First-principles data

Task: estimate the SevenNet-l3i5 (machine-learned potential) result for Mn₂CoNi in P4/mmm, #123.
Answer: formation energy -0.02 eV/atom

Q: What does SevenNet-l3i5 (machine-learned potential) give for LaIn₃B₄O₁₂ in R32, #155 (remark: without LO-TO splitting)?
A: The highest zone-center phonon frequency is 1236 cm-1.

Task: estimate the PET-OMat-S (machine-learned potential) result for Pb₂TiHfO₆ in Pmm2, #25 (-3% isotropic strain within the (001) plane).
Answer: energy relative to the unstrained cell 9.170 meV/atom and mean in-plane stress, positive in tension -2.582 GPa

Task: estimate the SevenNet-0+D3(BJ) (machine-learned potential) result for Sr₂HfSnO₆ in I4/m, #87 (remark: without LO-TO splitting).
Answer: highest zone-center phonon frequency 770 cm-1

Q: What does MACE-MPA-0 (machine-learned potential) give for FeCoNi in I4mm?
A: The shear modulus (Hill average) is 71.88 GPa, the Young's modulus (Hill average) is 189.4 GPa, the elastic constant C11 is 299.1 GPa, the elastic constant C12 is 70.50 GPa, the elastic constant C13 is 141.6 GPa and the elastic constant C33 is 251.7 GPa.
Measurements on FeCoNi (alloy, Fm-3m) find a Young's modulus of 174 GPa (isotropic average from single-crystal sound velocities). Measurements on FeCoNi (fcc, Fm-3m) find a shear modulus of 62.1 GPa.

Q: What does PBEsol give for CsCl-type CsBr in Pm3̄m, #221?
A: The Poisson's ratio (Hill average) is 0.250, the longitudinal speed of sound in a polycrystal is 2.485 km/s, the transverse speed of sound in a polycrystal is 1.434 km/s and the elastic Debye temperature is 140.6 K.
Measurements on it find a Poisson's ratio of 0.26 (cubic, 293 K, polycrystalline average calculated from single-crystal elastic data), a longitudinal speed of sound of 2.478 km/s (CsCl type, single crystal, 298 K, Hill average of single-crystal constants, ultrasonic pulse), a transverse speed of sound of 1.413 km/s (CsCl type, single crystal, 286 K, Hill average of single-crystal constants, ultrasonic pulse) and a Debye temperature of 125 K (from measurements near half the Debye temperature).

Task: estimate the PET-OMAD-S (machine-learned potential) result for LiBaLaTeO₆ in F4̄3m, #216 (at p = 4 GPa).
Answer: volume 12.6 Å³/atom

Task: estimate the r2SCAN result for Li₂AgSn in F4̄3m, #216 (remark: doubtful: it includes the strain energy of another functional's geometry).
Answer: formation energy -0.37 eV/atom

Task: estimate the PBE result for LuTeF in R3̄m, #166.
Answer: mean electron effective mass 0.35 m_e

Task: estimate the PBE+U result for Na₃Ni₃MnO₈ in R3̄m, #166.
Answer: formation energy -1.47 eV/atom

Task: estimate the PBE result for RuPtS₄ in Cmmm, #65.
Answer: density of states within about 0.2 eV of the Fermi level 0.944 states/eV per atom

Task: estimate the PET-OMat-S (machine-learned potential) result for CoCuRh4O8 in F-43m (-2.25% uniaxial strain along [001], other dimensions held).
Answer: energy relative to the unstrained cell 4.028 meV/atom and uniaxial stress, positive in tension -5.075 GPa

Q: What does PBE+D3(BJ) give for Cd₂AsCl in P3m1, #156?
A: The density is 4.766 g/cm³, the mean distance to the nearest neighbour is 2.620 Å, the lattice constant a is 4.462 Å, the lattice constant c is 6.774 Å and the mean distance from the Cl site to its 3 nearest neighbours is 2.792 Å.

Q: What does LDA give for GaB₂N₃ in R32, #155 (in the unit cell of AlB₂N₃)?
A: The computed smallest direct gap is 0.420 eV.

Q: What does HSE06@PBE give for Cs₂Zn₃N₂S in P6/mmm, #191?
A: The computed smallest direct gap is 0.989 eV.

Q: What does PBE+D3(BJ) give for ordered GaTe₀.₂₅Se₀.₇₅ in P3m1, #156?
A: The lattice constant a is 3.859 Å, the lattice constant c is 32.16 Å, the density is 5.153 g/cm³, the mean distance to the nearest neighbour is 2.492 Å, the shortest distance from Ga to its first shell of neighbours is 2.444 Å and the longest distance from Ga to its first shell of neighbours is 2.621 Å.

Q: What does r2SCAN give for Ca₂MgH₄P₂O₁₀ in P1̄, #2 (+2% isotropic strain within the (001) plane)?
A: The mean electron effective mass is 0.47 m_e.

Task: estimate the PBEsol result for AuCl in P6₃mc, #186 (remark: without LO-TO splitting).
Answer: highest zone-center phonon frequency 311 cm-1

Task: estimate the mBJ result for Na₄HgAs₂ in R3̄m, #166.
Answer: hole mass (harmonic mean over directions) 0.961 m_e

Q: What does PBEsol give for LaFeO₃ in Pm3̄m, #221?
A: The net magnetic moment is 0.54 μB/atom.
Experimentally, LaFeO3 (orthorhombic perovskite, Pnma) has a saturation moment per atom of 0.0088 μB (single crystal, in a saturating field, weak ferromagnetic moment of canted antiferromagnet, bulk).

Q: What does PBE give for ZrWO4 in P2/c?
A: The mean distance from the W site to its 6 nearest neighbours is 2.021 Å.

Q: What does GFN1-xTB (tight binding) give for Al3PAs2 in I-4m2 (+0.75% uniaxial strain along [100])?
A: The energy relative to the unstrained cell is 0.327 meV/atom and the uniaxial stress, positive in tension is 0.637 GPa.

Q: What does PBEsol give for PbSnZr₂O₆ in P4/mmm, #123 (remark: without LO-TO splitting)?
A: The highest zone-center phonon frequency is 758 cm-1.

Q: What does PBE give for ZnGeAs₂ in R3m, #160 (+3.6% [11̄00]/[0001] shear strain) (remark: doubtful: the k-mesh, or the interpolation on it, may be too coarse)?
A: The density of states within about 0.2 eV of the Fermi level is 0.156 states/eV per atom and the mean Fermi velocity is 4.597 10⁵ m/s.